Crystal, Method, G_Hill [GPa], E_Hill [GPa], Elastic modulus C11 [GPa], Elastic modulus C12 [GPa], Elastic modulus C44 [GPa], Poisson's ratio (Voigt–Reuss–Hill average), lab value
zincblende gallium(III) arsenide, DFT (LDA), 45.60, 113.7, 116.7, 53.51, 58.33, 0.246, "shear modulus 46.6 GPa, Young's modulus 119 GPa (single crystal), C11 118.1 GPa, C12 53.72 GPa (single crystal, 300 K), C44 59.44 GPa (β-ZnS type, single crystal, 298 K), Poisson's ratio 0.23"